Simulation summary

When LaSc3Co4Ge2Si2 (space group I4mm) (-1% biaxial strain in the (001) plane) is calculated with DFT-HSE06, the calculated band gap is 0.0 eV.

We ran DFT-PBEsol on Ruddlesden-Popper Sr2TiO4 ((001) in-plane biaxial strain of +1.5%) (remark: without LO-TO splitting) and found that its highest zone-center phonon is 570 cm-1. Experiment gives unstrained Sr2TiO4 (I4/mmm) a highest zone-centre phonon of 578 cm⁻¹ (powder, Raman).

We ran TM on tetragonal K2TaAlO6 (potassium tantalum aluminum oxide) (space group P4/mmm) (P4/mmm configuration, 33% heteroatomic pairs) (remark: doubtful) and found that its density of states within about 0.4 eV of the Fermi level is 0.610 states/eV per atom.

When rhombohedral Y3ScO6 (yttrium scandium oxide) (space group R3) (-1.6% uniaxial deformation along [0001]) is calculated with DFT-HSE06, the calculated band gap is 6.1 eV.